{"compound": "CaAg6Ge2", "space_group": "#123", "method": "GGA-PBEsol", "V/N [Å^3/atom]": 18.5}
{"compound": "Cs2PbCrCl6", "space_group": "#225", "system": "spins alternating (001) planes", "method": "GGA-PBEsol", "V/N [Å^3/atom]": 29.1}
{"compound": "Br", "space_group": "Cmce", "system": "at 1 GPa", "method": "DFT-LDA", "V/N [Å^3/atom]": 26.2, "measured": "Br (Cmce) at ambient pressure: volume 32.57 Å³/atom (123 K, diffraction)"}
{"compound": "TiAgCuAl", "space_group": "#216", "method": "MS1", "V/N [Å^3/atom]": 14.9}
{"compound": "NiCuAl2", "space_group": "#123", "system": "-1% biaxial strain in the (001) plane", "method": "optB88-vdW", "V/N [Å^3/atom]": 12.5}
{"compound": "AgTePSe", "space_group": "#160", "method": "PET-MAD-S 1.6 (machine-learned potential)", "V/N [Å^3/atom]": 27.7}
{"compound": "NbWSe5", "space_group": "#11", "method": "GFN1-xTB (tight binding)", "V/N [Å^3/atom]": 18.4}
{"compound": "Ag4Sn", "space_group": "#12", "system": "+3.6% biaxial strain in the (100) plane", "method": "MACE-MPA-0 (machine-learned potential)", "V/N [Å^3/atom]": 19.4}
{"compound": "ordered Si1.5Ge0.5C3", "space_group": "#8", "system": "-2.4% uniaxial strain along [100]", "method": "SevenNet-0 (machine-learned potential)", "V/N [Å^3/atom]": 9.5}
{"compound": "scheelite-type calcium molybdate", "system": "-1% biaxial strain in the (001) plane", "method": "DFT-LDA", "V/N [Å^3/atom]": 12.1, "measured": "unstrained CaMoO4 (I41/a): volume 12.99 Å³/atom (298 K, diffraction)"}
{"compound": "NaScAs2O7", "space_group": "#5", "system": "-1% biaxial strain in the (001) plane", "method": "r²SCAN", "V/N [Å^3/atom]": 13.0}
{"compound": "SrMgSn2Se4", "space_group": "#65", "system": "-1.5% biaxial strain in the (100) plane", "method": "PET-OMAD-S (machine-learned potential)", "V/N [Å^3/atom]": 25.1}
{"compound": "TiMnCrO6", "space_group": "#149", "method": "MACE-MPA-0 (machine-learned potential)", "remark": "not the ground state", "V/N [Å^3/atom]": 10.1}
{"compound": "Cu2AlGaSSe3", "space_group": "P1", "method": "MACE-MPA-0 (machine-learned potential)", "V/N [Å^3/atom]": 21.6}
{"compound": "InAl2P3", "space_group": "#12", "system": "at 0.5 GPa", "method": "PET-OMat-S (machine-learned potential)", "V/N [Å^3/atom]": 22.8}
{"compound": "hexagonal cadmium telluride", "system": "-1.6% biaxial strain in the (10-10) plane", "method": "r²SCAN", "V/N [Å^3/atom]": 34.7, "measured": "unstrained CdTe (F-43m): volume 34.01 Å³/atom (diffraction)"}
{"compound": "Zr2FeRh", "space_group": "Cmmm", "method": "BEEF-vdW", "V/N [Å^3/atom]": 17.2}
{"compound": "Ti3Mo2Cu", "space_group": "P4/mmm", "method": "rev-vdW-DF2", "V/N [Å^3/atom]": 15.3}
{"compound": "LaYGeN2O2", "space_group": "#156", "method": "GGA-PBEsol", "V/N [Å^3/atom]": 16.6}
{"compound": "AgZn2GaO4", "space_group": "#42", "method": "r²SCAN", "V/N [Å^3/atom]": 12.7}
{"compound": "CuAg3Hg2Si2S8", "space_group": "P1", "system": "at 0.5 GPa", "method": "r²SCAN", "V/N [Å^3/atom]": 21.4}
{"compound": "AgZnIn2", "space_group": "#166", "system": "+1.2% biaxial strain in the (0001) plane", "method": "PET-OMAD-S (machine-learned potential)", "V/N [Å^3/atom]": 20.3}
{"compound": "PuTl3", "space_group": "#221", "system": "+3% biaxial strain in the (111) plane", "method": "CHGNet 0.3.0 (machine-learned potential)", "V/N [Å^3/atom]": 29.3}
{"compound": "Fe11Si", "space_group": "#65", "method": "r²SCAN", "V/N [Å^3/atom]": 11.5}